{"formula": "IrSi", "sg": "No. 198", "case": "-0.5% uniaxial deformation along [001]", "xc": "PBEsol", "V/N [Å3/atom]": 13.2, "observed": "unstrained IrSi (Pnma): volume = 13.99 Å³/atom (diffraction)"}
{"formula": "ordered Hf0.25Zr0.5Ti0.25O2", "sg": "No. 8", "case": "under biaxial strain of +1.5% in the (010) plane", "xc": "r2SCAN", "theoretical E_g [eV]": 3.31}
{"formula": "Ni3Co3FeMn", "sg": "No. 115", "xc": "LDA", "remark": "doubtful: it includes the strain energy of another functional's geometry", "formation energy per atom [eV per atom]": 0.02}
{"formula": "ReMoSe4", "case": "two-dimensional crystal", "xc": "PBE", "mean density of states in a window of roughly ±0.2 eV centred on E_F [states/eV per atom]": 0.471}
{"formula": "LuTaO4", "sg": "P2/c", "xc": "PBE", "relative energy vs. the Pc polymorph [meV atom⁻¹]": -30.26}
{"formula": "GeSiO4", "sg": "Cmmm", "case": "at 6 GPa", "xc": "PW91", "m_e* [m_0]": 0.34}
{"formula": "Nb2TiN3", "sg": "No. 164", "xc": "PET-OMAD-S (machine-learned potential)", "G_Hill [GPa]": 135.6, "modulus of elasticity (Hill average) [GPa]": 351.8, "c11 [GPa]": 457.2, "c12 [GPa]": 157.2, "c13 [GPa]": 240.1, "c33 [GPa]": 409.6}
{"formula": "In3La", "sg": "No. 221", "xc": "WC", "remark": "doubtful", "Fermi velocity averaged over the Fermi surface [10⁵ m/s]": 5.842}